DFT results

When trigonal Ga$_3$Al$_2$SbN$_3$As$_3$ (space group P31m, no. 157) is calculated with r2SCAN, the a is 6.115 Å, the unit-cell parameter c is 6.453 Å, the theoretical density is 5.179 g/cm³ and the mean distance to the closest neighbouring atom is 2.102 Å.
We ran HSE06 on hexagonal La$_5$ZnPb$_3$ (space group P6$_3$/mcm, no. 193) (+0.8% biaxial strain parallel to (0001)) and found that its calculated energy gap is 0.00 eV.
We ran LDA on rhombohedral PdNiF$_6$ (space group R-3, no. 148) (parallel spins) and found that its maximum local spin moment is 1.494 Bohr magnetons.
When orthorhombic MnCuSn (space group Pnma, no. 62) is calculated with PET-OMat-S (machine-learned potential), the Voigt–Reuss–Hill shear modulus is 24.04 GPa, the Hill-averaged Young's modulus is 64.87 GPa, the maximum zone-centre vibrational frequency of the computational cell is 219.5 cm-1, the isotropic Poisson ratio (VRH) is 0.349, the speed of sound (longitudinal, polycrystalline) is 3.619 km s⁻¹ and the aggregate shear-wave velocity V$_S$ is 1.742 km s⁻¹.
We ran MS-B86bl on Li2MoF6 (space group P312) and found that its calculated energy gap is 0.61 eV.
When monoclinic TaSn$_2$Se$_6$ (space group C2/m, no. 12) is calculated with rVV10, the mean atomic volume is 26.8 A^3/atom.
We ran BEEF-vdW on hexagonal In$_2$PbC (space group P6$_3$/mmc, no. 194) and found that its mean atomic volume is 22.4 A^3/atom.
When Mn3Pd4In (space group I4/mmm) is calculated with r2SCAN (remark: not the ground state), the magnetization M is 1.70 μ_B/atom.
When tetragonal Fe$_4$IrAl$_5$ (space group P4/mmm, no. 123) is calculated with PBEsol, the a is 2.883 Å, the unit-cell parameter c is 14.31 Å, the theoretical density is 7.683 g/cm³, the mean distance to the closest neighbouring atom is 2.479 Å, the minimum first-shell distance around Al is 2.462 Å and the longest Al bond length in the first coordination shell is 3.149 Å.
We ran HSE06 on orthorhombic Y$_2$Au$_3$Si (space group Pmm2, no. 25) (+1.5% biaxial strain parallel to (100)) and found that its calculated energy gap is 0.00 eV.
We ran SevenNet-l3i5 (machine-learned potential) on monoclinic Fe$_{10}$InSn (space group C2/m, no. 12) and found that its bulk elastic modulus is 148 GPa.
We ran rVV10 on C6H12N2PdS4 (space group P-1) (-2% biaxial strain in the (100) plane) and found that its calculated energy gap is 1.92 eV.
We ran HSE06+D3 on CO2-III (space group Cmce) and found that its total energy with respect to the P42/mnm structure is 0.30 meV/atom.
We ran PBEsol on monoclinic Ga$_2$Hf$_2$O$_7$ (space group C2/m, no. 12) and found that its average electron effective mass is 0.41 m₀.
When monoclinic Sr$_3$CuTiO$_6$ (space group C2/c, no. 15) is calculated with HSE06, the magnetization M is 0.09 μ_B/atom.
We ran HLE17 on monoclinic MoPt$_2$Se$_6$ (space group C2/m, no. 12) and found that its magnetization M is 0.23 μ_B/atom.
We ran PBEsol on tetragonal DyCuOSe (space group P4/nmm, no. 129) (-0.75% biaxial strain parallel to (100)) and found that its N(E) within ~0.2 eV of E$_F$ is 1.777 states/eV per atom, its spin polarization around the Fermi energy is -98.30 %, its maximum local spin moment is 4.758 Bohr magnetons, its energy relative to the unstrained structure is 3.179 meV/atom and its mean in-plane stress σ$_∥$ (positive = tensile) is -1.259 GPa.
When MnPd5 (space group Amm2) (+0.75% uniaxial strain along [100]) is calculated with r2SCAN, the mean atomic volume is 15.0 A^3/atom.
When BaZnGe2O6 (space group R-3) is calculated with HSE06, the average electron effective mass is 0.40 m₀.
When InAl3N2As2 (space group Cmm2) is calculated with PBEsol, the mean atomic volume is 16.8 A^3/atom.
When trigonal Zr$_2$TiSn$_2$Se$_{10}$ (space group P3m1, no. 156) (under uniaxial strain of -1.6% in the [1-100] direction) is calculated with rev-vdW-DF2, the energy relative to the unstrained structure is 2.033 meV/atom and the uniaxial stress (tension positive) is -1.528 GPa.
When rhombohedral TlLi$_2$BiCl$_6$ (space group R-3, no. 148) (under 2 GPa) is calculated with HSE06, the a is 6.480 Å, the unit-cell parameter c is 22.20 Å, the theoretical density is 3.949 g/cm³, the mean distance to the closest neighbouring atom is 2.571 Å, the minimum first-shell distance around Tl is 3.111 Å and the longest Tl bond length in the first coordination shell is 3.111 Å.
When trigonal Ca$_2$TeCl$_2$ (space group P-3m1, no. 164) is calculated with rev-vdW-DF2, the mean atomic volume is 27.7 A^3/atom.
We ran AM05 on tetragonal Mn$_4$NiAl$_5$ (space group P4/mmm, no. 123) and found that its magnetization M is 0.89 μ_B/atom. Measurements on Ni0.2Mn0.8Al (alloy, Pm-3m) find a saturation moment per atom of 0.62 μB (4 K, vibrating sample magnetometry).
When monoclinic Y$_4$AsC$_2$Se (space group P2/m, no. 10) is calculated with PET-MAD-S 1.6 (machine-learned potential), the lowest zone-centre optic mode frequency (negative when imaginary) is 109.5 cm-1.
We ran PBEsol on monoclinic Cu$_3$AgCd$_2$Si$_2$S$_8$ (space group C2, no. 5) and found that its hole effective mass (harmonic mean over directions) is 0.483 m₀.
We ran MACE-MPA-0 (machine-learned potential) on orthorhombic MgBeZn$_2$Se$_4$ (space group Aem2, no. 39) and found that its mean atomic volume is 22.8 A^3/atom.
When rhombohedral perovskite potassium niobate (-4.5% biaxial strain parallel to (11-20)) is calculated with PET-OMAD-S (machine-learned potential), the mean atomic volume is 12.1 A^3/atom. In experiments on unstrained KNbO3 (P4mm), the volume is 12.98 Å³/atom (diffraction).
We ran PBEsol on tetragonal ZnSc$_2$GeO$_6$ (space group P4/mmm, no. 123) (in the unit cell of ZnIn$_2$GeO$_6$) and found that its N(E) within ~0.2 eV of E$_F$ is 0.147 states/eV per atom.
We ran vdW-DF-cx on rhombohedral NaLi$_2$Rh$_3$S$_6$ (space group R-3, no. 148) (under uniaxial strain of +0.8% in the [0001] direction) and found that its calculated energy gap is 0.93 eV.
When tetragonal LiMnBi (space group P4/nmm, no. 129) is calculated with TPSSh, the maximum local spin moment is 4.147 Bohr magnetons.
We ran PET-OMat-S (machine-learned potential) on tetragonal HfTiN (space group P4/nmm, no. 129) and found that its Voigt–Reuss–Hill shear modulus is 108.6 GPa, its Hill-averaged Young's modulus is 269.1 GPa, its C11 is 311.6 GPa, its C12 is 136.3 GPa, its C13 is 104.0 GPa and its C33 is 252.3 GPa.